V2CrBC2 (space group Cmcm) by DFT (PBE) → formation energy -0.52 eV per atom
EuNi2Ge2 (space group I4/mmm) by DFT (PBE) → formation energy -0.60 eV per atom
ordered Mn2Sb0.5As0.5 (space group P4mm) by DFT (r2SCAN) → formation energy -0.24 eV per atom
SrY2O4 (space group Cmcm) by DFT (r2SCAN) → formation energy -3.59 eV per atom
AsF3 (space group R3m) by rev-vdW-DF2 → formation energy -2.18 eV per atom
Zn2(AsO4)(OH) (space group P-1) by r²SCAN+rVV10 → formation energy -1.52 eV per atom [experimental value: Zn2(AsO4)(OH) (Pnnm): formation enthalpy -1402 kJ/mol (powder, 298.15 K, acid-solution calorimetry in 5 N HCl)]
TaCl4 (space group Immm) by DFT (PBE) → formation energy -1.36 eV per atom [experimental value: TaCl4 (phase not stated): formation enthalpy -702 kJ/mol, or -1.46 eV/atom]
YRh4Si4 (space group I4/mmm) by DFT (r2SCAN) → formation energy -0.95 eV per atom